At the GGA-PBEsol level, Cr2La3N6 (I4/mmm) shows a heat of formation of -1.17 eV per atom.
At the HSE level, Li2O6TeTi (Pnn2) shows a calculated band-gap energy of 4.25 eV. Experiment gives Li2O6TeTi (Pnn2) a band gap of 3.67 eV.
According to r²SCAN, the neutral O vacancy in NaNbO3 (Pna21) (O-rich) has a formation energy E_f of 5.31 eV.
According to r²SCAN, As4CdSn2Zn (I-4) has an atomic volume of 26.8 A^3/atom.
According to HSE, AgO8W2Y (C2/m) has a calculated band-gap energy of 4.51 eV.
At the r2SCAN+rVV10 level, Ba4IrO6 (R-3c) shows a magnetization M of 0.00 μB/atom.
At the r²SCAN level, an O8SnTi3(1 0 0) slab (P-421m) shows a surface energy of 1.03 J/m².
At the HSE level, AlC2Hf4N (P63mc) shows a calculated band-gap energy of 0.00 eV.
At the r²SCAN level, H at an interstitial site in CoGeTb (Pnma) (remark: 4f moments left out) shows a H–host binding energy for a single guest atom of 0.28 eV, a relaxation volume Ω_rel of an interstitial hydrogen atom of 2.0 Å³ and a ΔM_tot of the cell on adding one H atom of 0.18 μ_B.
At the HSE level, CaN2Zr (R-3m) shows a HSE06 Fermi surface complexity factor for electrons of 4.4, a m_e* (HSE06, lightest direction) of 0.32 m0, a m_e* (HSE06, heaviest direction) of 0.33 m0, an assured n-type complexity factor calculated with the HSE06 hybrid functional of 4.4, an assured conduction-band density of states effective mass at the HSE06 level of 0.85 m0 and a min[E_CB2(k) − E_CB1(k)] for k near the CBM (HSE06, up to 5 eV) of 4.53 eV.
At the PBEsol, at the ground state's structure level, CsGdMgS3 (Cmcm) shows an estimated energy of the trivalent cerium 5d state below the bottom of the conduction band of 0.48 eV.
At the r2SCAN+U, scaled to measurement level, diopside (CaMgSi2O6) (C2/c) shows an E_em(Mn²⁺) from r²SCAN+U of 1.82 eV.
According to r2SCAN+rVV10, Cd2ZnS3 (Cmc21) has a smallest principal effective mass of holes of 0.99 m0, an effective hole mass m_h* along the direction of largest mass of 1.48 m0, an abs(E_v↑ − E_v↓) of 0.00 eV and an energy separation to the next band at the valence band maximum of 0.01 eV.
According to r²SCAN, an isolated Bi solute atom in CNTi2 (R-3m) has a ΔH_sol(Bi) of 7.41 eV, a dissolution energy of bismuth at saturation of 7.41 eV and a lattice volume change per dissolved bismuth atom of 13.6 Å³.
According to r²SCAN, an alpha-ThSi2-type LaSi2(0 0 1) slab has a work function of 4.65 eV.
According to r²SCAN, B2 NiSi (Pm-3m) has an atomic volume of 11.0 A^3/atom. In experiments on NiSi (Pnma), the volume is 12.15 Å³/atom (diffraction).
According to LDA, Hf4InN3 (P63/mmc) has a volumetric mass density of 13.36 g/cc, an energy relative to competing phases of -2 meV/atom and a N(E_F) of 0.23 per eV per atom.
At the r2SCANh level, Be8Sn7GeAs12P4 (P1) shows a magnetization M of 0.00 μB/atom.
At the HSE level, Cr2CuO4 (I41/amd) shows a calculated band-gap energy of 2.17 eV.
At the r²SCAN level, Ge3O8Sn (P3221) shows an incompressibility of 33 GPa.
At the r²SCAN level, an isolated Os solute atom in C2Hf3N (P-3m1) shows a ΔH_sol(Os) of 2.34 eV, a dissolution energy of osmium at saturation of 2.34 eV and a lattice volume change per dissolved osmium atom of -5.3 Å³.
At the r²SCAN level, Ga3PtY2 (Cm) shows an incompressibility of 98 GPa.
At the r²SCAN level, PS2SeZn (C2/m) shows an atomic volume of 22.1 A^3/atom.
At the r2SCAN0 level, BCa8F48Pt6Sb (R-3) (no spin) shows a heat of formation of -2.81 eV per atom.
At the r2SCAN+rVV10 level, CuHg8Zn3Se12 (P1) shows an incompressibility of 58 GPa.
At the r²SCAN level, the (010) surface of Co8AuGe8Te7 (P1) shows a surface energy of 0.77 J/m².
At the r²SCAN level, BaFO3P (P21/c) shows a heat of formation of -3.12 eV per atom.
According to an optimally tuned hybrid (PBE-based, with a spin-orbit correction), CLYC (Cl6Cs2LiY) has a calculated E_g^dir − E_g (optimally tuned hybrid) of 0.00 eV.
At the RPBE level, the (001) surface of MgZr2Cu (P4/mmm) (remark: relaxed again to a c axis 10% longer than its try's) shows a RPBE adsorption energy of CO of -3.30 eV.
According to r²SCAN, an AsPSnZn(2 1 1) slab (I212121) has a surface energy of 0.74 J/m².
According to r2SCAN+rVV10, Au2Pa (P6/mmm) (no spin) has a volumetric mass density of 17.12 g/cc, a cohesive energy of 5.35 eV per atom and a N(E_F) of 0.62 per eV per atom.
According to r2SCAN+rVV10, Al2O6W (P42/mnm) has a heat of formation of -2.91 eV per atom.